Compound, Space group, Case, observed, Method, Mean atomic volume [Å^3/atom]
IrO2, P42/mnm, at 1.5 GPa, IrO2 (P42/mnm) at ambient pressure: volume = 10.68 Å³/atom (diffraction), PBE, 10.9
VZrC2, P-6m2, -, -, PET-OMat-S (machine-learned potential), 13.1
Nb2As3P, Cm, -, -, PBEsol, 17.1
L12 TiPd3, -, +1.6% axial strain in the [001] direction, unstrained TiPd3 (Pm-3m): volume = 13.94 Å³/atom (diffraction), MEAM (force field), 14.9